| Compound | Symmetry | observed | Theory | Remark | Result |
|---|---|---|---|---|---|
| Pd<sub>2</sub>NiPt<sub>2</sub> | Cm, No. 8 | - | EAM (force field) | - | G<sub>H</sub> 66.16 GPa; polycrystalline Young's modulus (Hill) 182.5 GPa; maximum zone-centre vibrational frequency of the computational cell 212.7 cm⁻¹; ΔE<sub>mix</sub> vs. C2/m Pt<sub>2</sub>Ni<sub>3</sub> and C2/m Pt<sub>2</sub>Pd<sub>3</sub> 26.21 meV/atom; Poisson's ratio from the Hill-averaged bulk and shear moduli 0.380; longitudinal sound speed in the polycrystalline material 4.659 km/s |
| NbTaLiNaO<sub>6</sub> | R3, No. 146 | - | SevenNet-l3i5 (machine-learned potential) | - | G<sub>H</sub> 47.20 GPa; polycrystalline Young's modulus (Hill) 120.3 GPa; elastic stiffness coefficient c<sub>11</sub> 164.4 GPa; elastic stiffness coefficient c<sub>12</sub> 45.96 GPa; elastic stiffness coefficient c<sub>13</sub> 49.90 GPa; elastic stiffness coefficient c<sub>33</sub> 179.7 GPa |
| InAlPSb | P3m1 | - | PET-OMat-S (machine-learned potential) | - | G<sub>H</sub> 27.32 GPa; polycrystalline Young's modulus (Hill) 69.72 GPa; elastic stiffness coefficient c<sub>11</sub> 90.79 GPa; elastic stiffness coefficient c<sub>12</sub> 36.54 GPa; elastic stiffness coefficient c<sub>13</sub> 25.26 GPa; elastic stiffness coefficient c<sub>33</sub> 111.9 GPa |
| V<sub>2</sub>CdZnO<sub>7</sub> | C2, No. 5 | - | GGA-PBEsol | - | G<sub>H</sub> 23.94 GPa; polycrystalline Young's modulus (Hill) 66.63 GPa; maximum zone-centre vibrational frequency of the computational cell 902.9 cm⁻¹; ΔE<sub>mix</sub> vs. C2/m Zn<sub>2</sub>V<sub>2</sub>O<sub>7</sub> and C2/m Cd<sub>2</sub>V<sub>2</sub>O<sub>7</sub> 7.516 meV/atom; Poisson's ratio from the Hill-averaged bulk and shear moduli 0.392; longitudinal sound speed in the polycrystalline material 5.423 km/s |
| GaAs (gallium monoarsenide) | - | shear modulus 46.6 GPa, Young's modulus 117 GPa, C11 118.1 GPa (zincblende, single crystal, pure), C12 53.2 GPa, C44 60 GPa (zincblende, 298 K), Poisson's ratio 0.29 (sphalerite) | GGA-PBEsol | - | G<sub>H</sub> 43.02 GPa; polycrystalline Young's modulus (Hill) 106.9 GPa; elastic stiffness coefficient c<sub>11</sub> 108.9 GPa; elastic stiffness coefficient c<sub>12</sub> 49.09 GPa; elastic stiffness coefficient c<sub>44</sub> 54.90 GPa; Poisson's ratio from the Hill-averaged bulk and shear moduli 0.242 |
| InAs (indium monoarsenide) | - | shear modulus 31.4 GPa (zincblende, isotropic polycrystal average), Young's modulus 74 GPa, C11 83.29 GPa (zinc blende, 300 K), C12 45.4 GPa (293 K), C44 39.5 GPa (zincblende), Poisson's ratio 0.282 (isotropic average of measured elastic constants) | PET-OMat-S (machine-learned potential) | - | G<sub>H</sub> 26.13 GPa; polycrystalline Young's modulus (Hill) 66.55 GPa; elastic stiffness coefficient c<sub>11</sub> 72.17 GPa; elastic stiffness coefficient c<sub>12</sub> 37.38 GPa; elastic stiffness coefficient c<sub>44</sub> 34.32 GPa; Poisson's ratio from the Hill-averaged bulk and shear moduli 0.274 |
| GdCo3Ni2 | Cmmm | - | MACE-MPA-0 (machine-learned potential) | not the ground state | G<sub>H</sub> 63.17 GPa; polycrystalline Young's modulus (Hill) 167.0 GPa; maximum zone-centre vibrational frequency of the computational cell 282.4 cm⁻¹; Poisson's ratio from the Hill-averaged bulk and shear moduli 0.322; longitudinal sound speed in the polycrystalline material 5.164 km/s; polycrystalline transverse sound velocity 2.647 km/s |
| Ag2Mg4Ga2Se7S | Pm | - | PET-MAD-S 1.6 (machine-learned potential) | - | G<sub>H</sub> 17.44 GPa; polycrystalline Young's modulus (Hill) 46.94 GPa; maximum zone-centre vibrational frequency of the computational cell 340.8 cm⁻¹; ΔE<sub>mix</sub> vs. Pmn21 AgMg<sub>2</sub>GaS<sub>4</sub> and Pmn21 AgMg<sub>2</sub>GaSe<sub>4</sub> 0.259 meV/atom; Poisson's ratio from the Hill-averaged bulk and shear moduli 0.346; longitudinal sound speed in the polycrystalline material 4.161 km/s |